Calculated properties

r2SCAN+rVV10 run on CoPtNi2 (Pmmm) (remark: doubtful: it includes the strain energy of another functional's geometry) finished: E_f = -0.05 eV/atom
PBEsol run on MgInAlO4 (magnesium indium aluminum oxide) (#160), ε_[1-100] = -1%, uniaxial (remark: without LO-TO splitting) finished: ω_max(Γ) = 700 cm^-1
r2SCAN run on ordered InP0.5As0.5 (#46) finished: average volume per atom = 27.1 Å^3/atom
PBEsol run on NaHg2 (Fd-3m), on the lattice of NaAg2 finished: average nearest-neighbor distance = 2.934 Å, average Hg-site bond length (6 nearest neighbors) = 2.775 Å
PBEsol run on intermetallic Co3Au3Sn2 (#38) (remark: doubtful) finished: lattice parameter a = 4.072 Å, unit cell dimension c = 11.23 Å, smallest first-neighbour distance of tin = 2.646 Å
PET-OMat-S (machine-learned potential) run on NbTi (Pm-3m) finished: E_f = 0.07 eV/atom
PBEsol run on Ge1 O6 Zn2 Zr1 (#146) finished: orientationally averaged effective hole mass (harmonic average) = 3.506 mₑ
PET-OMat-S (machine-learned potential) run on Tl2Cu2SnS4 (thallium copper tin sulfide) (#72), +2.4% isotropic strain within the (100) plane finished: average volume per atom = 24.0 Å^3/atom [experiment: unstrained Tl2Cu2SnS4 (Ibam): volume 22.58 Å³/atom (175 K, diffraction)]
PBEsol run on HfZrTi2O8 (hafnium zirconium titanium oxide) (#115) finished: E_f = -3.35 eV/atom
HSE06 run on germanium-I, P = 1.5 GPa finished: computed E_gap = 0.86 eV
PBE run on Fe3 Li2 O8 Te1 (#186) finished: spin polarisation near the Fermi level = -35.09 %, largest local magnetic moment (spin contribution) = 3.746 Bohr magnetons
PBEsol run on Ba3RuMn2O9 (barium ruthenium manganese oxide) (#160) finished: mass density = 6.587 g/cm³, average nearest-neighbor distance = 2.099 Å, lattice parameter a = 5.633 Å, unit cell dimension c = 21.11 Å, average Ru-site bond length (6 nearest neighbors) = 1.972 Å
PBEsol run on Cl1 F1 K2 O4 S2 (#6), ε_[100] = -2%, uniaxial finished: lattice parameter a = 4.857 Å, unit-cell parameter b = 5.583 Å, unit cell dimension c = 7.693 Å, mass density = 2.165 g/cm³, average nearest-neighbor distance = 1.889 Å, smallest first-neighbour distance of chlorine = 2.528 Å
PBE run on Ca2TiMoO6 (calcium titanium molybdenum oxide) (#87), cell parameters taken from Sr2TiMoO6 finished: average nearest-neighbor distance = 2.111 Å, average Ca-site bond length (12 nearest neighbors) = 2.818 Å
GLLB-SC run on BaZn2F6 (barium zinc fluoride) (#164) finished: electron band mass = 0.85 mₑ
PBE run on B1 Mg2 O6 V1 (#146) (remark: doubtful) finished: orientationally averaged effective hole mass (harmonic average) = 2.647 mₑ
MACE-MPA-0 (machine-learned potential) run on breithauptite (nickel monoantimonide) finished: E_f = -0.28 eV/atom [experiment: formation enthalpy -20 kcal/mol (298 K)]
PBEsol run on intermetallic Ag3Cd3Sn2 (#25) finished: lattice parameter a = 4.615 Å, unit-cell parameter b = 5.952 Å, unit cell dimension c = 6.017 Å, mass density = 9.025 g/cm³, average nearest-neighbor distance = 2.902 Å, smallest first-neighbour distance of tin = 3.011 Å
GW (G0W0 from LDA) run on w-boron nitride (#186), ε_[0001] = +2%, uniaxial finished: computed minimum direct band gap = 9.933 eV [experiment: BN (hexagonal layered, P63/mmc): smallest direct gap 6.36 eV (film, 300 K, photocurrent excitation spectroscopy)]
LDA run on In3Al3PAs5 (P3m1) finished: average volume per atom = 24.4 Å^3/atom
GW (G0W0 from PBE) run on As1 S3 Tl3 (#160) finished: computed minimum direct band gap = 1.299 eV
PBE+D3(BJ) run on Al1 As1 B1 N1 (#187), (0001) biaxial strain, ε_∥ = +1%, ε_⊥ = 0 finished: average nearest-neighbor distance = 1.899 Å, smallest first-neighbour distance of aluminum = 1.899 Å, longest Al–X distance (X = first-shell neighbor) = 1.899 Å
PET-OMat-S (machine-learned potential) run on La7Ni3 (P63mc) finished: average volume per atom = 28.4 Å^3/atom [experiment: volume 28.83 Å³/atom (diffraction)]
PET-OMat-S (machine-learned potential) run on intermetallic LaBi2Pb (#123) finished: modulus of rigidity (Hill average) = 16.55 GPa, polycrystalline Young's modulus (Hill) = 44.67 GPa, elastic stiffness coefficient c11 = 58.97 GPa, elastic stiffness coefficient c12 = 44.22 GPa, elastic stiffness coefficient c13 = 42.72 GPa, elastic stiffness coefficient c33 = 70.81 GPa